Computed values

Within hybrid DFT (HSE06), the Pt_Ni defect in Ga4NiCa in Pmma (1 in every 4 substituted) is found to have a density of electronic states g(E) within roughly 0.4 eV on either side of the Fermi level of 0.252 states/eV per atom.
ordered TaSe2.25S0.75 in Pm was studied in rev-vdW-DF2, where its E_form equals -0.75 eV atom⁻¹.
Within hybrid DFT (HSE06), a (11-20)-oriented LiGeBiTe3 surface in P3m1 (d_slab = 6.4 Å) is found to have a calculated energy band gap of 1.01 eV.
Within DFT (LDA), the F_O defect (site 3 of 4) in MoPb2O5 in C2/m (1 in every 20 substituted) (remark: doubtful) is found to have a calculated largest Eg near the Fermi energy of 2.321 eV. In the lab, undoped MoPb2O5 (C2/m) shows a band gap of 4.25 eV (single crystal, optical absorption edge).
Within hybrid DFT (HSE06), the (11-20) surface of KCuTe in P63/mmc (4.4 Å film) is found to have a calculated smallest valence-to-conduction band gap at the same k-point of 2.792 eV.
Within DD-RSH-CAM, K2HSBr in P2_1/m is found to have a calculated largest Eg near the Fermi energy of 6.525 eV and a calculated E_gap (HOMO-LUMO) of 6.525 eV.
Ba2Sr4Bi3O2 in I4/mmm was studied in WC (remark: doubtful: it includes the strain energy of another functional's geometry), where its E_form equals -1.60 eV atom⁻¹.
PbO2 in Pnma was studied in DFT (PBEsol), where its density of electronic states g(E) within roughly 0.4 eV on either side of the Fermi level equals 0.582 states/eV per atom.
Within hybrid DFT (HSE06), ScFe4P2 in P42/mnm (remark: doubtful: it includes the strain energy of another functional's geometry) is found to have an E_form of -0.42 eV atom⁻¹.
A 2D sheet of NbZr2Se6 in C2/m (2-layer-thick film) was studied in HSE03 (remark: doubtful), where its workfunction equals 5.22 eV.
Within PET-OMat-S (machine-learned potential), the Va_Zr^× defect (11-fold site) in Al2Zr6P in P-62m (27-atom supercell, referenced to the pure elements) is found to have a formation energy E_f of 3.03 eV.
Ni2Co5Fe in I4/mmm was studied in PBEsol+SOC, where its magnetization M equals 1.51 μB per atom.
Within HSEsol, TiNb3MoNi in I4/mmm is found to have a volume of 15.6 Å3/atom.
Within DFT (r2SCAN), the Mg_Ti defect (8-fold site) in NiTi5Sb3 in P6_3/mcm (1 in every 20 substituted) is found to have a substitution energy E_sub of 1.29 eV.
Within DFT (r2SCAN), SnIn2Ti5 in I4/mmm is found to have a lattice constant a of 4.161 Å and a c of 17.05 Å.
a (10-10)-oriented Zn2RuSi surface in P6_3/mmc (d_slab = 3.4 Å) was studied in hybrid DFT (HSE06), where its workfunction equals 3.81 eV.
Within DFT (r2SCAN), the (010) surface of InAl3Sb4 in Cm (11.1 Å film) is found to have an ionization energy of 5.01 eV.
Within DFT (r2SCAN), the Ge_P defect (4-fold site) in Zn2AgCa2P3 in P6_3/mmc (1 in every 18 substituted) is found to have a substitution energy E_sub of 1.22 eV.
a (100)-oriented InIr8 surface in I4/mmm (d_slab = 8.2 Å) was studied in DFT (r2SCAN), where its workfunction equals 4.85 eV.
The Cr_Mo defect (next to 3 S and 3 Se) in ordered W0.25Mo0.75SSe in Imm2 (1 in every 6 substituted) was studied in r²SCAN+rVV10, where its lattice constant a equals 3.226 Å, its lattice parameter b equals 25.73 Å, its c equals 5.578 Å, its doped-site bond distance d_avg, averaged over the 6 nearest neighbours equals 2.388 Å and its relative variation of the volume per atom equals -0.969 %.
a (010)-oriented MoHfTi2C4 surface in C2/m (d_slab = 4.6 Å) was studied in hybrid DFT (HSE06), where its workfunction equals 3.98 eV.
The Va_O^× defect in hexagonal NiAgO2 in P6_3/mmc (32 atoms/cell) was studied in DFT (r2SCAN) (remark: doubtful: the cells may differ in a second way, such as a distortion that only some of them made, so their differences needn't come from the stated change), where its density of electronic states g(E) within roughly 0.4 eV on either side of the Fermi level equals 0.263 states/eV per atom, its spin polarisation near the Fermi level equals 80.33 % and its maximum atom-resolved spin moment equals 1.525 μB.
A sheet of NiTeS was studied in DFT (r2SCAN), where its lattice constant a equals 3.535 Å and its thickness d from the bottommost to the topmost atom equals 2.552 Å.
a (100)-oriented CoZrSi3 surface in Cmmm (d_slab = 3.8 Å) was studied in SevenNet-0 (machine-learned potential), where its surface energy γ equals 1.50 J m-2.